According to DFT-r2SCAN, titanium(III) phosphate [Cmcm] (remark: doubtful) has a density of states N(E) averaged over approximately EF ± 0.4 eV of 0.214 states/eV per atom.

According to r2SCAN+D3(BJ), copper gallium oxide [P3m1] has a density of states N(E) averaged over approximately EF ± 0.4 eV of 0.323 states/eV per atom, a spin polarisation near the Fermi level of -37.77 % and a largest single-site spin moment (m_max) of 0.358 μ_B.

According to DFT (LDA), NbSiC2 [P3m1] (under biaxial strain of +0.8% in the (0001) plane) has a density of states N(E) averaged over approximately EF ± 0.4 eV of 0.364 states/eV per atom.

At the SCAN level, HfVS4 [C2/m] (spins ferromagnetic) shows a density of states N(E) averaged over approximately EF ± 0.4 eV of 0.353 states/eV per atom, a spin polarisation near the Fermi level of 81.82 % and a largest single-site spin moment (m_max) of 1.200 μ_B.

According to DFT-r2SCAN, cobalt pentlandite (Co9S8) ((001) in-plane biaxial strain of +2%, no out-of-plane cell relaxation) has a density of states N(E) averaged over approximately EF ± 0.4 eV of 0.460 states/eV per atom, an elastic strain energy of 10.17 meV atom⁻¹ and an average in-plane stress (tensile positive) of 5.958 GPa.

According to DFT-PBE, TiVW2N2 [C2221] ((001) in-plane biaxial strain of -3%, no out-of-plane cell relaxation) has a density of states N(E) averaged over approximately EF ± 0.4 eV of 0.413 states/eV per atom, an elastic strain energy of 46.15 meV atom⁻¹ and an average in-plane stress (tensile positive) of -22.52 GPa.

According to DFT-PBE, NbW2MoSi8 [P2/m] ((010) in-plane biaxial strain of +1%, no out-of-plane cell relaxation) has a density of states N(E) averaged over approximately EF ± 0.4 eV of 0.213 states/eV per atom.

At the DFT (LDA) level, TiMo2NbS8 [P3m1] (under biaxial strain of +1% in the (0001) plane) shows a density of states N(E) averaged over approximately EF ± 0.4 eV of 0.329 states/eV per atom.

At the DFT-r2SCAN level, manganese ditelluride [Pa-3] shows a density of states N(E) averaged over approximately EF ± 0.4 eV of 0.241 states/eV per atom, a spin polarisation near the Fermi level of -20.27 % and a largest single-site spin moment (m_max) of 4.418 μ_B. In the lab, MnTe2 (Pa-3) shows an ordered moment of 4.28 μB (for Mn, at 4 K).

According to SCAN, IrCu3Al8 [C222] (under biaxial strain of +3% in the (001) plane) has a density of states N(E) averaged over approximately EF ± 0.4 eV of 0.400 states/eV per atom.

According to DFT-r2SCAN, Ga2AlN2P [P3m1] has a density of states N(E) averaged over approximately EF ± 0.4 eV of 0.049 states/eV per atom.

According to r2SCAN+D3(BJ), AuCu2Sn3 [Cm] (+0.75% biaxial strain in the (001) plane) has a density of states N(E) averaged over approximately EF ± 0.4 eV of 0.339 states/eV per atom, an elastic strain energy of 0.855 meV atom⁻¹ and an average in-plane stress (tensile positive) of 1.006 GPa.